Zr2Co2AsSb (R3m) by GGA-PBEsol (remark: doubtful) -> hole mass (harmonic mean over directions) 1.012 m_e
HfZr3Ti2N6 (Cm) by r²SCAN -> formation energy -1.89 eV/atom
Pt2Si3 (P6_3/mmc, No. 194), +2.4% equibiaxial strain in (0001) by r²SCAN -> volume 16.5 Å³/atom
NaLaTi2O6 (sodium lanthanum titanate) (Pmm2, No. 25), P = 2.5 GPa by GGA-PBE -> calculated smallest direct gap 2.252 eV
hexagonal GST-225 (P-3m1, No. 164) by GGA-PBEsol (remark: doubtful: it includes the strain energy of another functional's geometry) -> formation energy -0.08 eV/atom [observed: formation enthalpy -96.16 kJ/mol (layered tetradymite-like, 298 K, silver-saturated, extrapolated from 455-505 K, EMF of galvanic cells)]
Ge2Ni6Si (P-6, No. 174) by PET-OMat-S (machine-learned potential) -> bulk modulus 175 GPa
Ni3Sb2Sn2 (Cm, No. 8), -2% equibiaxial strain in (001) by GGA-PBE -> density of states within about 0.2 eV of the Fermi level 0.388 states/eV per atom
rock-salt silver(I) chloride, P21/m starting geometry by GGA-PBE -> formation energy -0.50 eV/atom [observed: formation enthalpy -127 kJ/mol, or -0.6581 eV/atom (298.15 K)]
Al3O6Sc (R3, No. 146) by MACE-MPA-0 (machine-learned potential) -> volume 9.4 Å³/atom
AlInGa6Sb6As2 (Imm2) by r²SCAN -> formation energy -0.24 eV/atom
GeO8Si3 (C2/m, No. 12), +1% equibiaxial strain in (100) by WC -> electron effective mass 0.44 m_e
Al2Pd3Zn3 (Pmm2, No. 25), P = 3 GPa by GGA-PBE -> calculated band gap 0.00 eV
PbSeSn4Te4 (I4/mmm, No. 139) by GGA-PBEsol -> lattice constant a 4.419 Å, lattice constant c 31.28 Å, density 6.913 g/cm³, mean distance to the nearest neighbour 3.085 Å, shortest distance from Se to its first shell of neighbours 2.985 Å, longest distance from Se to its first shell of neighbours 3.125 Å
YCd4SbO4 (P4/mmm) by SevenNet-l3i5 (machine-learned potential) -> bulk modulus 70 GPa
InN5Y4 (R-3m, No. 166) by GGA-PBEsol -> formation energy -1.49 eV/atom
defect chalcopyrite cadmium gallium selenide, +1.5% equibiaxial strain in (001) by mBJ (remark: doubtful) -> hole mass (harmonic mean over directions) 1.344 m_e
GaInSb2 (P3m1, No. 156) by DFT-LDA -> bulk modulus 50 GPa
BN2Sc (Pmma, No. 51) by rVV10 -> lowest optical phonon at the zone centre (negative if imaginary) -103.6 cm⁻¹
YVO3 (Pnma), started as Pnma by GGA-PBEsol -> volume 10.9 Å³/atom [observed: volume 11.14 Å³/atom (diffraction)]
ReS2Se2Ti (Pm, No. 6), +2% equibiaxial strain in (001) by PBE+D3(BJ) -> lattice constant a 5.946 Å, lattice constant b 3.238 Å, lattice constant c 12.05 Å, density 6.533 g/cm³, mean distance to the nearest neighbour 2.444 Å, shortest distance from Ti to its first shell of neighbours 2.396 Å
α-Cs3Sb2Cl9 (P321), at 2 GPa by GGA-PBEsol -> calculated smallest direct gap 1.998 eV [observed: Cs3Sb2Cl9 (orthorhombic beta phase, Pnma) at ambient pressure: optical gap 2.98 eV (UV-vis diffuse reflectance)]
Ag2GeHg (F-43m, No. 216) by revTPSS -> volume 18.5 Å³/atom
C2GeSn3 (Cmc2_1, No. 36) by GGA-PBE -> volume 20.2 Å³/atom
A15 trivanadium silicide by GGA-PBEsol (remark: without LO-TO splitting) -> highest zone-center phonon 352 cm-1
BiSbTe3 (P3m1, No. 156) by rev-vdW-DF2 -> volume 33.6 Å³/atom
Li2O4VZn (P-6m2, No. 187) by GGA-PBE -> volume 10.4 Å³/atom
Au2S4SnTl2 (Ibam, No. 72) by DFT-LDA -> electron effective mass 0.38 m_e
SiC (silicon carbide) (P6_3/mmc, No. 194) by r²SCAN -> density of states within about 0.2 eV of the Fermi level 0.088 states/eV per atom, energy relative to the R3m structure 850.9 meV/atom
ClCu3S3Te (R3m, No. 160), +1.6% equibiaxial strain in (0001) by GGA-PBE -> strain normal to the (0001) plane -1.084 %
Nb3O8W (Cmmm, No. 65) by GGA-PBEsol -> formation energy -2.47 eV/atom
AsGa2P (P3m1, No. 156) by GGA-PBE -> calculated smallest direct gap 0.935 eV [observed: GaP0.5As0.5 (alloy, F-43m): smallest direct gap 2.04 eV (polycrystal, 1e+17 carriers per cm³, 300 K, electroreflectance)]
GeNiPdSi (Pm, No. 6), +1% equibiaxial strain in (100) by GGA-PBEsol -> volume 14.1 Å³/atom